{"compound": "BeSbF5", "space_group": "P1", "method": "r2SCAN+rVV10", "calculated direct band gap [eV]": 5.37}
{"compound": "Tl2HgBr4", "space_group": "Pbam", "method": "HSE06", "calculated direct band gap [eV]": 2.65}
{"compound": "LiV3O6", "space_group": "P1", "method": "r2SCAN+U", "calculated direct band gap [eV]": 0.69}
{"compound": "GdCl3 (gadolinium trichloride)", "space_group": "Cmcm", "method": "HSE06", "calculated direct band gap [eV]": 4.83}
{"compound": "CaBeS2", "space_group": "I-42d", "method": "r2SCANh", "calculated direct band gap [eV]": 3.97, "ρ [g/cm^3]": 2.49, "energy above the convex hull of competing phases [meV/atom]": 197}
{"compound": "LiMgN (lithium magnesium nitride)", "space_group": "P3m1", "observed": "LiMgN (alloy, Fm-3m): band gap 3.2 eV (photoacoustic spectroscopy)", "method": "HSE06", "calculated direct band gap [eV]": 3.29}
{"compound": "V2SeBr2", "space_group": "P-3m1", "method": "r2SCAN+rVV10", "calculated direct band gap [eV]": 1.89}
{"compound": "Rb3LaCl6", "space_group": "R-3c", "method": "HSE06", "calculated direct band gap [eV]": 6.62, "ρ [g/cm^3]": 2.61, "energy above the convex hull of competing phases [meV/atom]": 20}
{"compound": "NaLaTc2O6", "space_group": "R32", "method": "HSE06", "calculated direct band gap [eV]": 2.70, "ρ [g/cm^3]": 6.36}
{"compound": "NiMoO4", "space_group": "I41md", "observed": "NiMoO4 (C2/m): smallest direct gap 2.99 eV (single crystal, 295 K, optical absorption)", "method": "r2SCAN+U", "calculated direct band gap [eV]": 1.90}
{"compound": "PmO(NO3)", "space_group": "Pmmn", "method": "HSE06", "remark": "4f levels left out", "calculated direct band gap [eV]": 3.96}
{"compound": "CoSO4 (cobaltous sulfate)", "space_group": "I-4", "method": "r2SCAN+U", "calculated direct band gap [eV]": 4.12}
{"compound": "magnesite (MgCO3)", "space_group": "R-3c", "method": "r2SCAN+U", "calculated direct band gap [eV]": 6.42}
{"compound": "Lu3TaO4N2", "space_group": "P1", "method": "HSE06", "calculated direct band gap [eV]": 4.69, "ρ [g/cm^3]": 10.07}
{"compound": "SrCuAs", "space_group": "P6_3/mmc", "method": "HSE06", "calculated direct band gap [eV]": 0.96}
{"compound": "LiAlS2 (lithium aluminum disulfide)", "space_group": "Pna2_1", "method": "r2SCAN+rVV10", "calculated direct band gap [eV]": 4.83}
{"compound": "scheelite-type lutetium vanadate", "observed": "LuVO4 (I41/amd): band gap 3.79 eV (normal-incidence reflectance maximum)", "method": "r2SCAN+rVV10", "calculated direct band gap [eV]": 2.93}
{"compound": "NaSnAs", "space_group": "P6_3mc", "observed": "smallest direct gap 0.76 eV (powder, diffuse reflectance)", "method": "HSE06", "calculated direct band gap [eV]": 0.85}
{"compound": "Cs3P7", "space_group": "R3", "method": "HSE06", "calculated direct band gap [eV]": 1.78}
{"compound": "monoclinic germanium monoarsenide", "observed": "band gap 0.8 eV (monoclinic layered, single crystal, 77 K, scanning tunnelling spectroscopy)", "method": "HSE06", "calculated direct band gap [eV]": 1.02}
{"compound": "BaCd2WO6", "space_group": "R3", "method": "PBE0", "calculated direct band gap [eV]": 4.79, "ρ [g/cm^3]": 7.70}
{"compound": "CdZnS2", "space_group": "Pna21", "method": "r²SCAN", "calculated direct band gap [eV]": 2.07}
{"compound": "cubic perovskite potassium trifluoronickelate", "observed": "band gap 6.2 eV (cubic perovskite, approximate value), density 3.978 g/cm³ (perovskite, 298 K, X-ray density, X-ray powder diffraction)", "method": "PBE0", "calculated direct band gap [eV]": 7.00, "ρ [g/cm^3]": 3.94}
{"compound": "K2LiAlSb2", "space_group": "Ibam", "method": "PBE", "calculated direct band gap [eV]": 1.20}
{"compound": "CsYCd2Se4", "space_group": "P3m1", "method": "HSE06", "calculated direct band gap [eV]": 2.28}
{"compound": "CsAgZrSe3", "space_group": "Cmcm", "method": "PBE", "calculated direct band gap [eV]": 0.41}
{"compound": "vacancy-ordered double perovskite rubidium hexachlorohafnate", "space_group": "Fm-3m", "method": "HSE06", "calculated direct band gap [eV]": 5.49}
{"compound": "Na3Fe4O8", "space_group": "C2/m", "method": "r²SCAN", "calculated direct band gap [eV]": 0.36}
{"compound": "CsB2F7", "space_group": "P1", "method": "r2SCAN0", "calculated direct band gap [eV]": 11.61, "ρ [g/cm^3]": 2.85, "energy above the convex hull of competing phases [meV/atom]": -6}
{"compound": "KCuSe", "space_group": "P63/mmc", "method": "HSE06", "calculated direct band gap [eV]": 1.42}
{"compound": "KNaPdF4", "space_group": "Pmmm", "method": "HSE06", "calculated direct band gap [eV]": 3.17}
{"compound": "RaThBr6", "space_group": "R-3", "method": "HSE06", "calculated direct band gap [eV]": 5.02}